crystal, symmetry, case, experiment, method, remark, volume [Å³/atom]
CoNiV2Sb4 (cobalt nickel vanadium antimonide), "P-3m1, trigonal", -, -, r2SCAN, -, 18.2
SrRu2O6 (strontium ruthenium oxide), "P-31m, trigonal", -, -, PBEsol, -, 13.5
Nb2TaSiGe5, "C2, monoclinic", -, -, r2SCAN, -, 15.8
LiCd2GaS4 (lithium cadmium gallium sulfide), "I-4, tetragonal", +1.5% isotropic strain within the (001) plane, -, PBEsol, -, 22.4
TiMoGe, Pnma, +1% uniaxial strain along [010], -, r2SCAN, -, 15.9
Sr2Cu2GaGe3 (strontium copper gallium germanide), "Amm2, orthorhombic", -, -, PBEsol, -, 20.2
SrPtF6, Fm-3m, +3% biaxial strain in the (001) plane, -, PBEsol, -, 21.1
Hf2Nb2WC5, R3m, at 1.5 GPa, -, MACE-MPA-0 (machine-learned potential), -, 11.5
intermetallic MnPtPdNi, "P2/m, monoclinic", -, -, PBEsol, -, 13.5
WSe2 (tungsten selenide), "P-6m2, hexagonal", -, WSe2 (P63/mmc): volume = 20.26 Å³/atom (diffraction), GFN1-xTB (tight binding), doubtful: it relaxed to a cell whose proportions differ from the given one's by over 8%, 19.4
Au3AsSeS2, "Cm, monoclinic", -, -, rev-vdW-DF2, -, 22.7
MgSiO3 post-perovskite, -, at p = 4.5 GPa, MgSiO3 (Pbca) at ambient pressure: volume = 10.41 Å³/atom (diffraction), PET-OMat-S (machine-learned potential), -, 8.2